{"formula": "ZnSiN2", "sg": "P-6m2", "xc": "LDA", "V/N [Å³/atom]": 11.1}
{"formula": "Cs₂CdSeSO₆", "sg": "R3m", "case": "4.5 GPa", "xc": "HSE06@PBE", "calculated energy band gap [eV]": 5.05}
{"formula": "GaIn₅P₃As₃", "sg": "P3m1", "xc": "HSEsol", "calculated energy band gap [eV]": 0.65}
{"formula": "ScInN2", "sg": "P4/nmm", "xc": "r2SCAN", "conduction-band effective mass [m_e]": 0.35}
{"formula": "α-Mn₃O₄", "case": "-2.25% axial strain along [001] at fixed cross-section", "xc": "MACE-MPA-0 (machine-learned potential)", "remark": "not the ground state", "strain energy [meV/atom]": 2.825, "uniaxial stress σ (positive in tension) [GPa]": -3.443}
{"formula": "ordered Si₀.₆₂₅Ge₀.₃₇₅", "sg": "P-43m", "case": "0.5 GPa", "xc": "PET-MAD-S 1.6 (machine-learned potential)", "lowest Γ-point phonon frequency excluding acoustic modes (imaginary reported as negative) [1/cm]": 110.6}
{"formula": "CoIr₃", "sg": "Pmmm", "xc": "PBEsol", "calculated density [g/cc]": 19.96, "average nearest-neighbor distance ⟨dNN⟩ [Å]": 2.603, "cell length a [Å]": 2.677, "lattice parameter b [Å]": 3.723, "cell length c [Å]": 5.305, "average nearest-neighbor distance at the 12-coordinate Ir site [Å]": 2.659}
{"formula": "WS2", "case": "sheet, +2% uniaxial strain in its plane, at right angles to a shortest lattice vector", "xc": "HSE06@PBE", "calculated Eg (direct) [eV]": 2.356}
{"formula": "ordered In₀.₂₅Al₀.₇₅As", "sg": "Amm2", "case": "cell parameters taken from GaAl₃As₄", "xc": "HSE06@PBE", "calculated energy band gap [eV]": 1.80}
{"formula": "MoW₃Se₆Te₂", "case": "freestanding sheet", "xc": "PBE", "remark": "doubtful", "conduction band minimum below the vacuum level [eV]": 3.39}
{"formula": "PbS", "sg": "P6₃/mmc", "case": "input structure: wurtzite (B4)", "xc": "r²SCAN+rVV10", "V/N [Å³/atom]": 32.0, "expt.": "PbS (Fm-3m): volume 26.15 Å³/atom (diffraction)"}
{"formula": "ordered GeSe₀.₃₇₅Te₀.₆₂₅", "sg": "Cm", "xc": "rev-vdW-DF2", "remark": "doubtful: it includes the strain energy of another functional's geometry", "formation energy per atom [eV/atom]": -0.18}
{"formula": "Ni₂AuIn₃", "sg": "Cmmm", "case": "+2% axial strain along [010] at fixed cross-section", "xc": "PBE", "density of electronic states g(E) within roughly 0.2 eV on either side of the Fermi level [states/eV per atom]": 0.537, "strain energy [meV/atom]": 3.296, "uniaxial stress σ (positive in tension) [GPa]": 2.779}
{"formula": "ordered Rb₀.₄K₀.₆Cl", "sg": "C2/m", "xc": "SevenNet-0+D3(BJ) (machine-learned potential)", "formation energy per atom [eV/atom]": -2.11}
{"formula": "HgSO₄", "sg": "F-43m", "case": "4 GPa", "xc": "PBE", "V/N [Å³/atom]": 24.0, "expt.": "HgSO4 (Pmn21) at ambient pressure: volume 12.59 Å³/atom (diffraction)"}
{"formula": "Ge2Sc2O5", "sg": "P-3m1", "xc": "rev-vdW-DF2", "V/N [Å³/atom]": 13.1}